First-principles data

Sr3Hg2Mg2P4 [P-3m1, no. 164]
functional: HSE06 hybrid DFT
calculated bandgap: 0.00 eV

Ga3AlP3Sb [R3m, no. 160]
functional: GFN1-xTB (tight binding)
V/N: 23.4 Å³ per atom

Cu3Au-type Pt3In
functional: DFT (PBEsol)
V/N: 15.9 Å³ per atom
experimental value: volume = 15.86 Å³/atom (diffraction)

Li2MgZrSe4 [P2/m]
functional: HSE06 hybrid DFT
E_f: -1.47 eV/atom

Co2AlGe2 [P-3m1]
functional: DFT (PBEsol)
electronic density of states near the Fermi level (within about 0.2 eV): 0.367 states/eV per atom
Hill-averaged shear modulus GH: 73.33 GPa
Hill Young's modulus EH: 190.3 GPa
c11: 240.2 GPa
c12: 92.05 GPa
c13: 102.4 GPa

Tl3Ga3SSe5 [Cm, no. 8]
functional: DFT-LDA
remark: doubtful: the gap is so narrow that the bands may be crossed or inverted
calculated direct band gap: 0.151 eV

Rb4PdPtH4 [Cmmm, no. 65]
functional: r2SCAN meta-GGA
calculated bandgap: 1.31 eV

V6Mn4CoPd [I4/mmm, no. 139]
functional: DFT (PBEsol)
E_f: -0.20 eV/atom

As2OSeS [P1, no. 1]
functional: r2SCAN+D3(BJ)
E_f: -0.49 eV/atom

SrMg2AuGa [I4mm, no. 107]
functional: DFT (PBEsol)
ρ0 × λ (∥ c): 12.39 10⁻¹⁶ Ω m²

SrFe2S4 [I4/m, no. 87]
functional: HSE03
B0: 19 GPa

ordered Li3Sb0.5As0.5 [P4/nmm, no. 129], 2 + 2 superlattice
functional: DFT (PBEsol)
hole effective mass mh* harmonically averaged over directions: 0.308 mₑ
Hill-averaged shear modulus GH: 30.53 GPa
Hill Young's modulus EH: 71.81 GPa
νH: 0.176
isotropic aggregate VP: 4.947 km s⁻¹
isotropic aggregate VS: 3.102 km s⁻¹

Pd3InSnBi [R3]
functional: DFT (PBEsol)
B0: 104 GPa

BaMg2AgIn [I4mm, no. 107]
functional: HSE06 hybrid DFT
E_f: -0.27 eV/atom

Sc4AlC2Sb [P-6m2, no. 187]
functional: r2SCAN-L
electronic density of states near the Fermi level (within about 0.2 eV): 0.351 states/eV per atom

ordered Al2Se1.5S1.5 [Cm, no. 8]
functional: r2SCAN0
calculated bandgap: 3.27 eV

VCrNi8 [P4/m, no. 83], -1.2% biaxial strain in the (001) plane
functional: SevenNet-0 (machine-learned potential)
E_strain: 1.680 meV/atom
average in-plane stress (tensile positive): -2.167 GPa

Re3SnS6Se2 [P3m1, no. 156]
functional: rVV10
E_f: -0.21 eV/atom

Ca2AuO2Br [R-3m, no. 166]
functional: DFT (PBEsol)
effective mass of electrons: 0.54 mₑ

ordered Ge0.625Si0.375 [R3m, no. 160], +2.4% uniaxial strain along [11-20], other dimensions held
functional: HSE06 hybrid DFT
average distance from each atom to its closest neighbor: 2.414 Å
shortest bond length from Si to its first coordination sphere: 2.408 Å
largest Si–ligand distance in the first coordination shell: 2.444 Å

BaPtGa [P6_3/mmc, no. 194]
functional: SevenNet-l3i5 (machine-learned potential)
E_f: -0.79 eV/atom

Br [Fmmm, no. 69], at 2 GPa
functional: vdW-DF3-opt2
min. optical phonon freq. at Γ (imag. as negative): 39.46 cm⁻¹

InGe2NbO8 [I-4m2, no. 119]
functional: r2SCAN meta-GGA
mass density: 5.824 g/cm³
average distance from each atom to its closest neighbor: 1.803 Å
lattice parameter a: 6.615 Å
c-axis length: 6.268 Å
mean In-site bond distance (CN = 8): 2.254 Å

ZnInAlO4 [Imma]
functional: DFT (PBEsol)
effective mass of electrons: 0.25 mₑ

HfV2WO10 [P4, no. 75]
functional: r2SCAN+rVV10
calculated bandgap: 1.36 eV

Be4SeTe3 [P-4m2], at 2 GPa
functional: GFN1-xTB (tight binding)
min. optical phonon freq. at Γ (imag. as negative): 94.65 cm⁻¹

NbIrCuPt [Pmmm]
functional: MACE-MPA-0 (machine-learned potential)
min. optical phonon freq. at Γ (imag. as negative): 98.07 cm⁻¹

FePd2Pt [Fmmm, no. 69]
functional: HSE06 hybrid DFT
electronic density of states near the Fermi level (within about 0.4 eV): 0.500 states/eV per atom
spin polarization P close to the Fermi level: -45.80 %
ω_max(Γ) of the simulation cell: 221.9 cm⁻¹
maximum local spin moment: 3.772 Bohr magnetons

ZnRh2In [Fm-3m], on the lattice of LiRh2In
functional: DFT (PBEsol)
electronic density of states near the Fermi level (within about 0.2 eV): 0.316 states/eV per atom

LuGaB2O6 [R-3, no. 148]
functional: r2SCAN meta-GGA
hole effective mass mh* harmonically averaged over directions: 1.824 mₑ
Hill-averaged shear modulus GH: 86.40 GPa
Hill Young's modulus EH: 224.1 GPa
ω_max(Γ) of the simulation cell: 1232 cm⁻¹
ΔH_mix relative to LuBO3 (R-3c) and GaBO3 (R-3c): -2.364 meV/atom
νH: 0.297

Zn2Ga2Sn2BiSb5 [C2, no. 5]
functional: r2SCAN meta-GGA
ω_max(Γ) of the simulation cell: 208.2 cm⁻¹
ΔH_mix relative to ZnGaSnSb3 (Imm2) and ZnGaSnBi3 (Imm2): 0.156 meV/atom

Sc4In3N7 [R3m], -4.5% uniaxial strain along [0001]
functional: BEEF-vdW
E_strain: 25.21 meV/atom
tension-positive uniaxial stress: -14.26 GPa